Ga5AlP6 [C222, orthorhombic], +1.2% biaxial strain in the (001) plane by r²SCAN -> cell parameter a 5.522 angstrom, length of lattice vector b 16.57 angstrom, unit-cell parameter c 5.399 angstrom, crystallographic density Dx 3.775 g/cm3, mean distance to the closest neighbouring atom 2.373 angstrom, shortest Ga–X distance (X in the first shell) 2.371 angstrom
TiSi [Cmmm, orthorhombic], +3.38% shear strain between [010] and [001] by PBEsol -> average DOS within approximately ±0.2 eV of the Fermi level 0.543 states/eV per atom, average vF 4.396 10⁵ m/s, energy difference ΔE with respect to the unstrained lattice 0.264 meV/atom, shearing stress 0.364 GPa
CuAu-ordered GaAs0.5P0.5, -4.5% biaxial strain in the (001) plane by r²SCAN+D3(BJ) -> mean atomic volume 20.3 Å^3/atom
rock-salt GeSe [Fm-3m, cubic] by PBEsol -> mean atomic volume 21.4 Å^3/atom [measured: GeSe (Pnma): volume 22.91 Å³/atom (diffraction)]
Hf3NiSi4 [Pm, monoclinic], on the lattice of Ti3NiSi4 by PBE -> average DOS within approximately ±0.2 eV of the Fermi level 0.406 states/eV per atom
Cs6OBr4 [R-3c, rhombohedral], +0.8% biaxial strain in the (0001) plane by PBEsol -> theoretical VBM–CBM gap 1.86 eV
CoAg [R-3m, rhombohedral] by PBE -> crystallographic density Dx 9.504 g/cm3, mean distance to the closest neighbouring atom 2.716 angstrom, cell parameter a 2.716 angstrom, unit-cell parameter c 13.69 angstrom, ⟨dNN⟩ (Ag site, 12-fold coordination) 2.742 angstrom
SnGeTe2 [Pmn21] by rev-vdW-DF2 -> crystallographic density Dx 6.180 g/cm3, mean distance to the closest neighbouring atom 2.887 angstrom, cell parameter a 4.317 angstrom, length of lattice vector b 11.96 angstrom, unit-cell parameter c 4.648 angstrom, ⟨dNN⟩ (Te site, 3-fold coordination) 2.915 angstrom
Sr2TiSnO6 [P4/mmm, tetragonal], +1% uniaxial strain along [100] by rigid-ion Morse (force field) -> mean atomic volume 12.8 Å^3/atom
PbBr2 [Cmce, orthorhombic] by GW (G0W0@LDA) (remark: doubtful: a label or description may not fit the structure that was computed) -> theoretical smallest valence-to-conduction band gap at the same k-point 3.824 eV [measured: PbBr2 (Pnma): band gap 4.1 eV (8 K, two-photon excitation spectroscopy)]
CaIrO3 [Cmcm] by LAK -> average DOS within approximately ±0.2 eV of the Fermi level 0.610 states/eV per atom
Hf2MoCN2 [P3m1, trigonal] by PBEsol -> crystallographic density Dx 12.30 g/cm3, mean distance to the closest neighbouring atom 2.182 angstrom, cell parameter a 3.168 angstrom, unit-cell parameter c 7.655 angstrom, ⟨dNN⟩ (Hf site, 6-fold coordination) 2.234 angstrom
HfSiO4 [Cmmm, orthorhombic] by PBEsol -> static relative permittivity 21.8 [measured: HfSiO4 (amorphous): static permittivity 15]
Ni3Au [R-3m] by EAM (force field) -> elastic stiffness c44 39.16 GPa, ν_VRH 0.360, vL (polycrystal) 3.910 km/s, vt (polycrystal) 1.828 km/s, elastic Debye temperature θD 262.4 K
PbSi4C3Ge2 [R3m, rhombohedral], at 4 GPa by r²SCAN+rVV10 -> average DOS within approximately ±0.2 eV of the Fermi level 0.148 states/eV per atom
Co3Fe [R-3m] by revTPSS -> magnetic moment 1.87 μB/atom
PtNi3GeSi3 [Pm, monoclinic], at 8 GPa by PW91 -> average DOS within approximately ±0.2 eV of the Fermi level 0.276 states/eV per atom
ordered PbTi0.5Zr0.5O3 [Amm2, orthorhombic] by PBEsol -> heat of formation -2.44 eV per atom
YSc2InN4 [R3m, rhombohedral] by PET-MAD-S 1.6 (machine-learned potential) (remark: without LO-TO splitting) -> ω_max(Γ) 638 1/cm
rock-salt LiCl [Fm-3m, cubic] by MACE-MPA-0 (machine-learned potential) -> isotropic shear modulus μ (Hill approximation) 21.77 GPa, aggregate Young's modulus Y (VRH) 55.27 GPa, elastic stiffness c11 61.72 GPa, elastic stiffness c12 29.07 GPa, elastic stiffness c44 26.40 GPa, ν_VRH 0.269 [measured: shear modulus 20.04 GPa (rock salt, 300 K, Hill average of measured single-crystal constants, ultrasonic pulse), Young's modulus 47.97 GPa (NaCl structure, polycrystal, 298 K, Voigt-Reuss-Hill average of single-crystal constants, from single-crystal elastic constants), C11 49.27 GPa (single crystal, 295 K), C12 22.8 GPa (rock-salt, single crystal, 298 K), C44 24.95 GPa (single crystal, 295 K), Poisson's ratio 0.217 (rock salt, 300 K, Hill average of single-crystal constants, ultrasonic pulse)]
Pb2HgSn2Te5 [P4mm, tetragonal], +2% biaxial strain in the (001) plane, other dimensions held by r²SCAN -> theoretical VBM–CBM gap 0.00 eV
MnSe [R-3m, rhombohedral], at 6 GPa by PBE -> mean atomic volume 18.2 Å^3/atom [measured: MnSe (P63mc) at ambient pressure: volume 24.70 Å³/atom (diffraction)]
CoO2, two-dimensional (2D) nanosheet by LDA -> E_vac − EF 7.96 eV
MoS2, two-dimensional (2D) nanosheet, on the lattice of VS2 by LDA -> theoretical VBM–CBM gap 0.00 eV